## CGeTi2 [R3m]
HSE12s results
volume: 13.1 Å³ per atom

## half-Heusler TiRhSb [F-43m]
DFT-r2SCAN results
longitudinal speed of sound in a polycrystal: 5.471 km/s
transverse speed of sound in a polycrystal: 2.794 km/s
elastic Debye temperature: 349.3 K

## InO4Ta [Cmmm], -1% [100] uniaxial strain
DFT (LDA) results
volume: 11.9 Å³ per atom
measured: unstrained InO4Ta (P2/c): volume = 11.98 Å³/atom (diffraction)

## Al2MgO6Sn [P-3m1]
r2SCAN+D3(BJ) results
hole mass (harmonic mean over directions): 1.368 m_e

## Cd2KMg2Sb3 [R-3m]
DFT-PBEsol results
formation energy: -0.32 eV per atom

## HfS2Se2Sn [P-3m1], -1.5% (0001) biaxial strain
PBE0 results
calculated band gap: 1.30 eV

## Y6BiO12 [R-3], -2.4% uniaxial strain along [0001]
r2SCAN+SOC results
volume: 13.8 Å³ per atom

## CoMo2Rh [Pmmm]
RPA@r2SCAN results
formation energy: -0.03 eV per atom

## Al2Ca2S2Se3 [P-3m1]
r2SCAN+D3(BJ) results
volume: 24.5 Å³ per atom

## CdPdNiIn [F-43m]
SOGGA11 results
lowest optical phonon at the zone centre (negative if imaginary): 101.5 cm⁻¹

## AuLiMgSe2 [Pccm]
r2SCAN+D3(BJ)+SOC results
hole mass (harmonic mean over directions): 0.623 m_e

## C3GeSi5Sn3 [Cm], +1.5% (001) biaxial strain
DFT-r2SCAN results
lowest optical phonon at the zone centre (negative if imaginary): 102.8 cm⁻¹

## InLuZn2 [Fm-3m]
PET-OMat-S (machine-learned potential) results
lowest optical phonon at the zone centre (negative if imaginary): 103.9 cm⁻¹

## AsMn2NSr [Cmcm]
DFT-PBEsol results
remark: doubtful: the gap is so narrow that the bands may be crossed or inverted
calculated band gap: 0.07 eV

## AlIn3P2Sb2 [P3m1], keeping the Ga3AlP2Sb2 lattice
DFT-r2SCAN results
lowest optical phonon at the zone centre (negative if imaginary): -27.27 cm⁻¹

## HfNW [P31m]
DFT-PBEsol results
volume: 13.3 Å³ per atom